Simulation summary

trigonal Cd₂Zn₂S₃Se (P3m1), +3.6% strain applied along the [11̄00] axis by GW (G₀W₀@PBE) -> calculated VBM–CBM gap 1.50 eV
cubic perovskite strontium cobaltite by HSE -> calculated VBM–CBM gap 0.00 eV
Ge2BiSbTe5 (P1), P1 order with 67% unlike pairs by LAK (remark: doubtful: the gap is so narrow that the bands may be crossed or inverted) -> calculated VBM–CBM gap 0.06 eV
tetragonal lanthanum titanium trioxide (I4/mcm) by HSE -> calculated VBM–CBM gap 0.00 eV; vs lab value: LaTiO3 (orthorhombic perovskite, Pnma): band gap 0.2 eV (Mott gap)
trigonal CdZn₃S₂Se₂ (P3m1), +1.2% strain applied along the [11̄00] axis by GGA-PBE -> calculated VBM–CBM gap 0.69 eV
cubic barium titanate (Pm3̄m) by GW (G₀W₀@PBEsol) -> calculated VBM–CBM gap 3.18 eV; vs lab value: band gap 3.41 eV (thermal gap from high-temperature equilibrium conductivity (above 600 C), conductivity minimum vs PO2)
cubic Sr₂TiMnO₆ (Fm3̄m) by PBEsol+U (remark: not the ground state) -> calculated VBM–CBM gap 1.30 eV
Sr2ZnN2 (I4/mmm) by GGA-PBE -> calculated VBM–CBM gap 0.83 eV
orthorhombic CoNi₃Si₈ (Cmmm), -2% strain applied along the [001] axis by GGA-PBE -> calculated VBM–CBM gap 0.00 eV
cubic LiMg₂Ag (Fm3̄m), under uniaxial strain of +1.5% in the [111] direction, other dimensions fixed by GGA-PBEsol -> calculated VBM–CBM gap 0.00 eV
trigonal Mg₃S₂Se (P3m1) by r2SCAN0+D4 -> calculated VBM–CBM gap 4.64 eV
monoclinic LaYC₂I₂ (Cm), (001) plane strained biaxially by +3.6% by vdW-DF-cx -> calculated VBM–CBM gap 0.00 eV
tetragonal ScBa₂TaO₆ (P4/mmm), P4/mmm atomic arrangement with 67% mixed pairs by HSE -> calculated VBM–CBM gap 4.37 eV; vs lab value: ScBa2TaO6 (Fm-3m): band gap 4.66 eV (powder, diffuse reflectance)
cubic cesium silver indium chloride (Fm3̄m), at the lattice parameters of Cs₂AgInBr₆ by HSE -> calculated VBM–CBM gap 2.77 eV
cubic Cs₂LiMnC₆N₆ (Fm3̄m), -1% strain applied along the [110] axis by GGA-PBE -> calculated VBM–CBM gap 0.00 eV
WSeTe, two-dimensional structure by HSE -> calculated VBM–CBM gap 1.99 eV